Computed values

Crystal & Symmetry & System & Theory & Remark & Result & measured \\
\hline
HfTiV2O8 (hafnium titanium vanadium oxide) & C222, orthorhombic & constrained to the HfTiZr2O8 lattice & vdW-DF-cx & - & maximum atom-resolved spin moment 1.046 Bohr magnetons & - \\
RbLuV2O7 (rubidium lutetium vanadium oxide) & P4/mmm, tetragonal & - & r²SCAN & - & maximum atom-resolved spin moment 0.000 Bohr magnetons & - \\
VO2 (vanadium oxide) & Pnma, orthorhombic & +5.4% shear, axes [100] and [001] & GGA-PBEsol & - & maximum atom-resolved spin moment 1.030 Bohr magnetons; strain energy Es 4.026 meV per atom; σ_shear 1.544 GPa & - \\
Hf2NbTiO8 (hafnium niobium titanium oxide) & P-42m, tetragonal & - & r2SCAN+rVV10 & - & maximum atom-resolved spin moment 0.763 Bohr magnetons & - \\
Mn & Im-3m, cubic & pressurized to 6 GPa & WC & doubtful & maximum atom-resolved spin moment 0.580 Bohr magnetons & Mn (α, I-43m) at ambient pressure: ordered moment = 1.83 μB (for Mn, site II, noncollinear antiferromagnetic state, Freeman-Watson form factor, neutron diffraction) \\
CsCrBr3 & C2/m & - & GGA-PBEsol & - & maximum atom-resolved spin moment 3.609 Bohr magnetons & - \\
GeCrTe3 & R-3 & -2% biaxial strain in the (0001) plane & PBE+D3(BJ) & - & maximum atom-resolved spin moment 2.786 Bohr magnetons; strain energy Es 7.638 meV per atom; average in-plane normal stress (+ tensile, − compressive) -2.295 GPa & unstrained GeCrTe3 (layered van der Waals crystal, ferromagnetic, R-3): ordered moment = 3 μB (single crystal, for Cr, 10 K, magnetization) \\
Br2 Cu1 F1 V1 & P2/m, monoclinic & pressurized to 5 GPa & r²SCAN & - & maximum atom-resolved spin moment 2.634 Bohr magnetons & - \\
MgCoO2 (magnesium cobalt oxide) & Pmn21, orthorhombic & biaxial ε∥ = -1%, (010) plane & PBE+U & - & maximum atom-resolved spin moment 2.662 Bohr magnetons & - \\
Ca4V2O9 (calcium vanadium oxide) & P63/m, hexagonal & - & r²SCAN & - & maximum atom-resolved spin moment 0.000 Bohr magnetons & - \\
Rb6Co2O5 (rubidium cobalt oxide) & P42/mnm, tetragonal & - & PBE+U & - & maximum atom-resolved spin moment 2.520 Bohr magnetons & - \\
NiPS3 & C2/m & +1.8% shear strain between [010] and [001] & rev-vdW-DF2 & - & maximum atom-resolved spin moment 1.037 Bohr magnetons; strain energy Es 0.235 meV per atom; σ_shear 0.226 GPa & unstrained NiPS3 (monoclinic layered honeycomb, C2/m): ordered moment = 1.05 μB (for Ni, quoted from earlier experiment) \\
Tl2ZnFeF7 (thallium zinc iron fluoride) & Imma, orthorhombic & - & PBE+U & - & maximum atom-resolved spin moment 4.420 Bohr magnetons & - \\
GaFe3O6 (gallium iron oxide) & R3, rhombohedral & constrained to the InFe3O6 lattice & r2SCAN+rVV10 & - & maximum atom-resolved spin moment 4.046 Bohr magnetons & - \\
alpha-FeSO4 & - & +2.4% axial strain along [100] at fixed cross-section & LDA+U & - & maximum atom-resolved spin moment 3.798 Bohr magnetons & unstrained FeSO4 (CrVO4 type, Cmcm): ordered moment = 4.1 μB (for Fe) \\
Gd2Ni3Ge5 (gadolinium nickel germanide) & Ibam, orthorhombic & - & PBE+U & - & maximum atom-resolved spin moment 6.910 Bohr magnetons & - \\
LiCr2InF8 & I422 & spins ferromagnetic & revPBE & - & maximum atom-resolved spin moment 3.456 Bohr magnetons & - \\
Cl1 Ni1 O1 & - & 2D sheet, constrained to the CrOCl lattice & GGA-PBEsol & doubtful & maximum atom-resolved spin moment 0.219 Bohr magnetons & - \\
Bi2TiFeO6 & Amm2 & - & GGA-PBE & - & maximum atom-resolved spin moment 3.478 Bohr magnetons & - \\
SrFeTaO5 & C2/c & - & r²SCAN & - & maximum atom-resolved spin moment 4.010 Bohr magnetons & - \\
NaMnO2 (sodium manganese oxide) & P-1, triclinic & -0.5% uniaxial strain parallel to [001] & vdW-DF & - & maximum atom-resolved spin moment 3.458 Bohr magnetons & unstrained NaMnO2 (P-1): ordered moment = 2.92 μB (for Mn, neutron powder diffraction) \\
Mo6NiS8 (molybdenum nickel sulfide) & R-3, rhombohedral & - & LDA & - & maximum atom-resolved spin moment 0.149 Bohr magnetons & - \\
HfZrCrN3 & P3m1 & - & HSE06 & - & maximum atom-resolved spin moment 2.277 Bohr magnetons & - \\
La2FeScO6 & R-3 & - & r²SCAN & - & maximum atom-resolved spin moment 4.106 Bohr magnetons & - \\